DFT results

We ran LDA+U on ZrTiO4 [No. 109] (at 3 GPa) and found that its theoretical smallest valence-to-conduction band gap at the same k-point is 2.782 eV. Experimentally, ZrTiO4 (alloy, Pbcn) at ambient pressure has a band gap of 3.65 eV (diffuse reflectance at room temperature).

When ZrSi5N8 [I-4] is calculated with evGW0@r2SCAN, the theoretical VBM–CBM gap is 4.95 eV.

When PbSe [Pm-3m] is calculated with HSE06 hybrid DFT (remark: doubtful), the average DOS within approximately ±0.2 eV of the Fermi level is 0.212 states/eV per atom.

We ran HSEsol on La2Sn2O7 [No. 227] (-3% uniaxial strain along [110]) and found that its theoretical VBM–CBM gap is 4.43 eV. Experimentally, unstrained La2Sn2O7 (pyrochlore, Fd-3m) has a band gap of 4.5 eV.

When Cd3GeS3Te [No. 38] (-4.5% biaxial strain in the (001) plane) is calculated with r2SCAN meta-GGA, the V/N is 26.0 Å3/atom.

We ran DFT (PBEsol) on Mn2FeCoC4 [I-4] (-3.6% uniaxial strain along [001]) and found that its magnetic moment is 0.13 μ_B/atom.

When yuanjiangite (AuSn) (+2% biaxial strain in the (0001) plane, other dimensions held) is calculated with MVS, the average DOS within approximately ±0.2 eV of the Fermi level is 0.328 states/eV per atom and the average band velocity magnitude at E_F is 12.16 10⁵ m/s.

When CsSrBi [No. 129] (at 1 GPa) is calculated with HSE06 hybrid DFT, the dilatation ΔV/V is -5.915 %.